First-principles data

| compound | space group | case | theory | remark | result | expt. |
|---|---|---|---|---|---|---|
| orthorhombic TaPt2 | Cmcm, no. 63 | +0.75% [100] uniaxial strain | r2SCAN | - | cell volume per atom 16.2 Å³ per atom | unstrained TaPt2 (Cmcm): volume = 15.90 Å³/atom (diffraction) |
| Mg3Zn2O5 | R-3m | +0.8% biaxial strain in the (0001) plane | PBEsol | - | cell volume per atom 9.6 Å³ per atom | - |
| CsKPdH2 | R3m | - | N12 | - | ΔEf -0.10 eV per atom | - |
| hexagonal HfTa5N6 | P-6m2, no. 187 | - | r2SCAN+SOC | - | N(E) within ~0.4 eV of EF 0.192 states/eV per atom | - |
| monoclinic BaSr2Mg2As4 | C2/m, no. 12 | - | PBEsol | - | Voigt–Reuss–Hill shear modulus 29.31 GPa; Young's modulus (Voigt–Reuss–Hill average) 72.43 GPa; highest zone-center phonon frequency of the computed cell 278.6 cm⁻¹; energy relative to the composition-weighted average of Ba3Mg2As4 and Sr3Mg2As4 in their C2/m forms 18.93 meV/atom; Voigt-Reuss-Hill Poisson ratio ν_VRH 0.236; polycrystalline longitudinal elastic wave velocity vl 4.322 km s⁻¹ | - |
| GaScInN3 | Imm2 | - | r2SCAN | - | cell volume per atom 11.3 Å³ per atom | - |
| cubic NiPd3Si8 | Pm-3m, no. 221 | - | AM05 | - | theoretical electronic band gap 0.00 eV | - |
| RhCd | P213 | - | HSE03 | - | N(E) within ~0.2 eV of EF 0.712 states/eV per atom | - |
| orthorhombic BaGeF4 | Amm2, no. 38 | - | PET-MAD-S 1.6 (machine-learned potential) | - | bulk modulus B0 46 GPa | - |
| tetragonal TiLi | P4/nmm, no. 129 | - | HISS | - | cell volume per atom 19.1 Å³ per atom | - |
| Ag2CdSiSe2Te2 | C2 | - | r2SCAN | doubtful | hole effective mass (harmonic mean over directions) 0.897 m0 | - |
| trigonal Ta2TiV2N5 | P3m1, no. 156 | - | r2SCAN | - | phonon-limited basal-plane resistivity at 300 K 29.26 μΩ cm; c-axis electron-phonon resistivity at 300 K 324.7 μΩ cm; dimensionless electron–phonon coupling λel-ph 0.416; average distance an electron travels between collisions at 300 K 12.77 nm | - |
| monoclinic LaCuSnS3 | P21/m, no. 11 | ε_biax = -2% in the (001) plane | PBEsol | without LO-TO splitting | highest Γ-point phonon frequency 301 cm⁻¹ | - |
| rhombohedral In5As2Sb3 | R3m, no. 160 | ε_biax = +1.5% in the (11-20) plane | PBEsol | - | E(ε) − E(0) 3.647 meV/atom; mean in-plane stress σ∥ (positive = tensile) 1.237 GPa | - |
| Li2Be2PAs | P4mm | - | PBEsol | doubtful | κL along the c axis at 300 K 4.485 W/m-K | - |
| hexagonal NaBrF2 | P63/mmc, no. 194 | -0.5% [0001] uniaxial strain | r2SCAN | - | E(ε) − E(0) 0.080 meV/atom; uniaxial stress σ (positive in tension) -0.281 GPa | - |